Calculated properties

DFT-PBEsol gives hexagonal B1 Be1 W1 (space group P6₃/mmc, no. 194) a K0 of 287 GPa. DFT-r2SCAN gives rhombohedral In1 Te2 Zr1 (space group R-3m, no. 166) a density ρ of 6.43 g/cm3, a cohesive energy of the solid of 3.85 eV/atom and a DOS(EF) of 0.624 per eV per atom. DFT-PBE gives Ta2CoSi2 (space group Immm) a density ρ of 11.24 g/cm3, a signed distance to the hull of all other phases (positive above) of 13 meV per atom, a cohesive energy of the solid of 6.73 eV/atom and a DOS(EF) of 0.57 per eV per atom. G0W0 from HSE06 gives orthorhombic Ba1 H5 Na1 Pt1 (space group Imm2, no. 44) (start: HSE06) a min. Eg^dir (G0W0, HSE06 start) of 2.77 eV and an excess of the smallest direct quasiparticle bandgap over the fundamental one in one-shot GW from HSE06 of 0.06 eV. phonons alone in PBEsol, at 300 K gives tetragonal P2 Rh2 Yb1 (space group I4/mmm, no. 139) an electron λ_mfp(300 K) of 8.1 nm. derived from HSE06 and from r2SCAN's bands fitted to HSE06's (with spin-orbit coupling) predicts that orthorhombic Ba3 Ge1 Mg1 N4 (space group Pnna, no. 52) has a calculated energy gap including spin-orbit interaction of 2.37 eV. As measured, CuGaO2 (Pna21) has a band gap of 1.47 eV (powder, diffuse reflectance absorption edge). DFT-r2SCAN gives delafossite CuGaO₂ (space group R-3m, no. 166) a calculated minimum direct band gap of 2.15 eV. r2SCAN+rVV10 gives monoclinic Cl1 Cs1 F3 K1 Sn1 (space group P2₁/m, no. 11) a calculated band gap of 4.0 eV. r2SCAN+rVV10 gives hexagonal B1 C1 Sc1 (space group P6₃/mmc, no. 194) a magnetic moment of 0.0 Bohr magnetons per atom. r2SCAN+rVV10 predicts that orthorhombic Nb1 Rb1 S3 (space group Cmc2₁, no. 36) has an average volume per atom of 27 Å³/atom. r2SCAN+rVV10 gives monoclinic Br2 Cl2 Te1 (space group C2/c, no. 15) an average volume per atom of 31 Å³/atom. vdW-DF-cx gives tetragonal Hg1 Li1 S1 (space group I4/mmm, no. 139) a density ρ of 4.36 g/cm3 and a signed distance to the hull of all other phases (positive above) of 120 meV per atom. r2SCAN+D4 predicts that ZnGaSe2 (space group P3m1) has a formation energy per atom of -0.7 eV/atom. PBEsol, harmonic predicts that tetragonal P2 Pd2 Tb1 (space group I4/mmm, no. 139) has a lowest Γ-point optical phonon frequency (PBEsol, negative if imaginary) of 67 cm^-1, an ω_max(Γ) (PBEsol, no NAC) of 469 cm^-1, a minimum phonon wavenumber over wave vectors that double the unit cell (DFT-PBEsol, negative when imaginary) of 45 cm^-1, a PBEsol minimum phonon frequency ω_min (negative if imaginary, otherwise set to 0) of 0 cm^-1, a maximum phonon frequency (PBEsol) of 469 cm^-1 and a PBEsol mean phonon frequency ⟨ω⟩ of 177 cm^-1. G0W0 from r2SCAN (with r2SCAN's spin-orbit coupling added) gives monoclinic K1 O6 Te2 (space group C2/m, no. 12) a calculated direct QP gap (G₀W₀+SOC) of 3.29 eV and a calculated difference between the direct and fundamental band gaps (G0W0+SOC) of 0.23 eV. linear response in r2SCAN gives tetragonal Cu4 Se3 Tl1 (space group P4/mmm, no. 123) an electron-phonon coupling constant λ of 0.27. DFT-r2SCAN gives monoclinic Ga1 Na1 O8 S2 (space group C2/m, no. 12) a magnetic moment of 0.0 Bohr magnetons per atom. DFT-r2SCAN gives rhombohedral C2 Na2 O6 Sr1 (space group R-3, no. 148) an average volume per atom of 13 Å³/atom. r2SCAN+rVV10 gives hexagonal Ac3 Bi5 Li1 (space group P6₃/mcm, no. 193) a magnetic moment of 0.0 Bohr magnetons per atom. DFT-r2SCAN predicts that tetragonal Ag2 O2 Sr1 (space group I4₁/amd, no. 141) has a magnetic moment of 0.0 Bohr magnetons per atom. DFT-HSE06 gives Na4LiAlS4 (space group I222) a formation energy per atom of -1.3 eV/atom. DFT-r2SCAN gives cubic Nb1 Re1 Ti2 (space group Fm-3m, no. 225) a width of the hyperbolic energy window of 0.00 eV, a metric chroma (C*) of 3, a L* of 75, an a* (CIE 1976 L*a*b*) of 1, a b* (yellowness/blueness) of -3 and a lowest plasma energy ħω_p over all polarisations of 5.27 eV. DFT-HSE06 gives orthorhombic Cd1 Ga1 P1 S1 (space group Pmn2₁, no. 31) a calculated minimum direct band gap of 2.14 eV, a density ρ of 4.49 g/cm3 and a signed distance to the hull of all other phases (positive above) of 29 meV per atom. DFT-r2SCAN gives NaPF6 (space group R-3) (remark: without LO-TO splitting) a top zone-centre optical mode of 815 cm^-1.